1. triclinic Sn₃GeS₈ (P1): r²SCAN mean distance from Ge to its 4 nearest neighbours 2.225 Å
2. tetragonal CaLuZn (I4mm): SevenNet-l3i5 (machine-learned potential) shear modulus (Hill average) 17.17 GPa, Young's modulus (Hill average) 43.89 GPa, elastic constant C11 57.69 GPa, elastic constant C12 24.35 GPa, elastic constant C13 22.73 GPa, elastic constant C33 44.46 GPa
3. tetragonal BeZnGe₂As₄ (I4̄2m): PET-OMAD-S (machine-learned potential) shear modulus (Hill average) 40.76 GPa, Young's modulus (Hill average) 101.6 GPa, elastic constant C11 105.5 GPa, elastic constant C12 46.93 GPa, elastic constant C13 49.22 GPa, elastic constant C33 100.3 GPa
4. orthorhombic TiAuB (Cmcm): PET-OMAD-S (machine-learned potential) bulk modulus 190 GPa
5. rhombohedral Na₂LiAc₃Sb₃H₃ (R32): M05 computed band gap 1.63 eV
6. monoclinic AlGa₃P₂Sb₂ (C2), -1% isotropic strain within the (100) plane: r²SCAN volume 24.0 Å³/atom
7. orthorhombic SnSi₃ (Pmmn), -0.75% isotropic strain within the (010) plane: r²SCAN (remark: without LO-TO splitting) highest zone-center phonon 501 cm-1
8. rhombohedral ScAuO₂ (R3̄m), +1% isotropic strain within the (0001) plane: mBJ computed band gap 2.46 eV
9. hexagonal Cu₇Al (P6̄m2), lattice parameters set to Zn₇Al values: WC density of states within about 0.2 eV of the Fermi level 0.309 states/eV per atom
10. orthorhombic BaZrF₆ (Cmme), -1.5% isotropic strain within the (001) plane: GGA-PBEsol lowest optical phonon at the zone centre (negative if imaginary) 28.25 cm⁻¹
11. SrAg2PbS4 (I-42m), +1.5% uniaxial strain along [100]: GGA-PBEsol density of states within about 0.2 eV of the Fermi level 0.536 states/eV per atom, energy relative to the unstrained cell 1.288 meV/atom, uniaxial stress, positive in tension 1.218 GPa
12. hexagonal TiZrSnC (P6₃mc), lattice parameters set to ScZrSnC values: TPSS density of states within about 0.2 eV of the Fermi level 0.501 states/eV per atom
13. InAl4As2Sb3 (Cm), +2% uniaxial strain along [010], other dimensions held: PET-OMAD-S+D3(BJ) (machine-learned potential) (remark: without LO-TO splitting) highest zone-center phonon 342 cm-1
14. trigonal Ta₃RuVN₅ (P3m1): LDA density of states within about 0.2 eV of the Fermi level 0.387 states/eV per atom
15. monoclinic InAl₂GaPSb₃ (Cm): r²SCAN computed band gap 0.51 eV
16. tetragonal La₄Y₂SnSiC₂ (I4/mmm): vdW-DF3-opt1 computed band gap 0.00 eV
17. tetragonal Ti₅Pt₃ (P4̄m2): r²SCAN formation energy -0.88 eV/atom
18. trigonal Sc₂CH₂ (P3̄m1): LDA computed band gap 0.00 eV
19. triclinic TiAgF₆ (P1̄): MACE-MPA-0 (machine-learned potential) lowest optical phonon at the zone centre (negative if imaginary) 41.36 cm⁻¹
20. orthorhombic ScTiNO₂ (I2₁2₁2₁): r²SCAN computed band gap 1.71 eV
21. orthorhombic K₂O (Pnma): r²SCAN volume 19.8 Å³/atom [experiment: K2O (Fm-3m): volume = 22.22 Å³/atom (diffraction)]
22. cubic antiperovskite Ca₃GeO (Pm3̄m), ε_[001] = +0.75%, uniaxial: HSE density 3.288 g/cm³, mean distance to the nearest neighbour 2.555 Å, shortest distance from O to its first shell of neighbours 2.356 Å, longest distance from O to its first shell of neighbours 2.376 Å, mean transverse strain -0.120 %
23. full-Heusler CrCo₂Al, +2% isotropic strain within the (001) plane: GGA-PBEsol computed band gap 0.00 eV [experiment: unstrained CrCo2Al (L2_1, Fm-3m): band gap = 0 eV (metallic, no gap)]
24. cubic CaYRh₄ (F4̄3m): TM formation energy -0.52 eV/atom